{"compound": "CaPb2I6", "space_group": "No. 166", "method": "rev-vdW-DF2", "D_calc [g/cm³]": 5.38, "energy above the convex hull of competing phases [meV atom⁻¹]": 2}
{"compound": "LiMgIrH6", "space_group": "No. 216", "method": "DFT (r2SCAN)", "D_calc [g/cm³]": 5.29, "energy above the convex hull of competing phases [meV atom⁻¹]": -34, "cohesive energy E_c [eV atom⁻¹]": 3.20}
{"compound": "Pd4PbGeAs2", "space_group": "No. 44", "method": "r²SCAN+rVV10", "calculated energy gap [eV]": 0.00}
{"compound": "Na2SnS3", "space_group": "C2/c", "method": "DFT (r2SCAN)", "mean atomic volume [Å³/atom]": 21.0}
{"compound": "SiMe(CF3)(NMe2)2, 100 °C", "method": "Our DFT code (PBE-D3)", "transition-structure energy on the oxide substrate [eV]": 0.10, "ΔE of reaction on oxide [eV]": -0.65, "log10 of the oxide selectivity": 8.01}
{"compound": "CaAc3", "space_group": "Pm-3m", "method": "DFT (PBE)", "energy above the convex hull of competing phases [meV atom⁻¹]": 16}
{"compound": "LaNiSi", "space_group": "I41md", "method": "r²SCAN+rVV10", "formation energy per atom [eV atom⁻¹]": -0.73}
{"compound": "1:1:1 Br/CH3/H-terminated Si(111) surface (ε = −2%)", "method": "VASP (PBE)", "remark": "counted from the hydrogen-terminated face", "induced surface stress Δσ_s [N/m]": -0.0310}
{"compound": "KBa4B3N6", "space_group": "No. 166", "method": "r²SCAN+U, at the ground state's structure", "Eu²⁺ 5d level depth below the CBM (est.) [eV]": 0.39}
{"compound": "thallium hexafluoroaluminate (Tl3AlF6)", "space_group": "No. 12", "method": "r²SCAN+rVV10", "total magnetic moment per atom [μB/atom]": 0.00}
{"compound": "Sr2MnZrO6", "space_group": "Fm-3m", "method": "r²SCAN+U", "formation energy per atom [eV atom⁻¹]": -3.12}
{"compound": "Cs2PdPt2S4", "space_group": "No. 69", "method": "r²SCAN+rVV10", "calculated smallest valence-to-conduction band separation at the same k-point [eV]": 1.48}
{"compound": "K2MgCl4", "space_group": "No. 139", "method": "DFT (r2SCAN)", "formation energy per atom [eV atom⁻¹]": -2.22}
{"compound": "WSe2:Ti ([Ti] = 10^19.8 cm⁻³, growth temperature 1100 °C, anion share 0.76)", "method": "VASP (PBEsol)", "remark": "in holes, at the solubility limit", "log10 of the maximum achievable doping in cm⁻³": 19.15}
{"compound": "Cu on Pd(100), at 300 K and 0.01 ML/s", "method": "VASP (PBE)", "on-terrace diffusion activation energy E_a [eV]": 0.666, "activation barrier for downward interlayer transport [eV]": 0.515, "log₁₀(N_isl/cm⁻²)": 13.17, "exposed seed fraction at a nominal coverage of 1 ML [%]": 4.34, "fraction of atoms that exchange places with seed atoms [%]": 0.0}
{"compound": "pyrochlore Lu2Ti2O7", "space_group": "Fd-3m", "system": "ion: Mn4+", "method": "a hybrid's calculation of manganese's light (HSE06 ΔSCF on r²SCAN+U's structure, scaled to measurement)", "Mn⁴⁺ R-line energy [eV]": 1.86}